We ran vdW-DF2 on cubic KTaO3 (remark: the highest polar mode's) and found that its TO phonon frequency at Γ is 502 1/cm.
Experiment gives Cs2CdGe3S8 (P212121) a = 7.419, b = 12.51, c = 17.084 Å (293 K, diffraction, on the paper's own axes). We ran DFT-LDA on Cs2CdGe3S8 (P212121) and found that its cell parameter a is 7.284 Å, its length of lattice vector b is 11.825 Å and its unit cell dimension c is 16.821 Å.
When KV2O4(IO3)3 (Ima2, orthorhombic) is calculated with rev-vdW-DF2, the calculated bandgap energy is 1.48 eV.
Measurements on MgTiO3 (R-3) find a formation enthalpy of -1570 kJ/mol (298 K, Kubaschewski's thermochemical tables). When geikielite (MgTiO3) (R-3, rhombohedral) is calculated with LAK, the heat of formation is -3.26 eV atom⁻¹.
When pyrite FeS2 (Pa-3) (on the r2SCAN structure) is calculated with DD-r2SCANH, the calculated bandgap energy is 1.51 eV.
In the lab, ZnTe (F-43m) shows a C44 of 31.2 GPa (cubic). When ZnTe (F-43m) is calculated with MS2, the elastic constant C33 is 71.5 GPa, the elastic constant C44 is 34.2 GPa and the elastic constant C66 is 34.2 GPa.
When L21 Pd2TiSn is calculated with vdW-DF-cx, the volume is 16.3 Å3/atom.
As measured, Pt (Fm-3m) has a shear modulus of 61 GPa (fcc, commercial purity), a Young's modulus of 172 GPa (fcc), a Poisson's ratio of 0.38 (fcc), a C11 of 348.7 GPa (single crystal, 300 K, inelastic X-ray scattering) and a C12 of 251 GPa (cubic, single crystal, 298 K). We ran BEEF-vdW on fcc Pt and found that its shear modulus of a randomly oriented polycrystal is 47.2 GPa, its tensile modulus (isotropic) is 132 GPa, its effective isotropic Poisson ratio is 0.399, its elastic constant C11 is 266 GPa, its elastic constant C12 is 193 GPa and its elastic constant C13 is 193 GPa.
Experimentally, PbTe (Fm-3m) has a bulk modulus of 39.76 GPa (NaCl-type, 298 K, adiabatic). When rock-salt PbTe (Fm-3m, cubic) is calculated with r2SCAN+D3, the bulk modulus B0 is 44 GPa.
We ran r2SCAN+rVV10 on L12 FeNi3 and found that its cohesion energy is 5.04 eV atom⁻¹.
When ZnGa2Se4 (I-4) is measured, the band gap is 2.2 eV (defect chalcopyrite, 298 K, approximate). We ran G0W0 from HSE06 on defect chalcopyrite ZnGa2Se4 (I-4, tetragonal) (using the r²SCAN-relaxed structure) and found that its calculated direct gap Eg^dir is 3.10 eV.
As measured, Li2WO4 (R-3) has a volume of 13.61 Å³/atom (diffraction). We ran HSEsol on Li2WO4 (R-3, rhombohedral) and found that its volume is 13.3 Å3/atom.
Experimentally, Fe2B2O5 (P-1) has a = 3.239, b = 6.168, c = 9.387 Å (single crystal, single-crystal X-ray diffraction, on the paper's own axes). We ran r2SCAN+D3 on Fe2B2O5 (P-1, triclinic) (remark: D3 may have made this false) and found that its cell parameter a is 3.222 Å, its length of lattice vector b is 6.122 Å, its unit cell dimension c is 9.291 Å, its unit cell angle ∠(b, c) is 104.14 degrees, its ∠(a, c) is 90.08 degrees and its γ is 91.72 degrees.
As measured, TmAu3 (Pmmn) has a volume of 18.83 Å³/atom (diffraction). When TmAu3 (Pmmn, orthorhombic) is calculated with LAK, the volume is 20.8 Å3/atom.
As measured, YbFe2O4 (R-3m) has a = 3.455 Å (YbFe2O4 type, single crystal, X-ray diffraction). We ran RPBE on YbFe2O4 (R-3m, rhombohedral) and found that its cell parameter a is 3.487 Å and its unit cell dimension c is 25.725 Å.
Measurements on Ba2SmInSe5 (Cmc21) find a volume of 29.67 Å³/atom (153 K, diffraction). We ran DFT-LDA on Ba2SmInSe5 (Cmc2_1, orthorhombic) and found that its volume is 28.2 Å3/atom.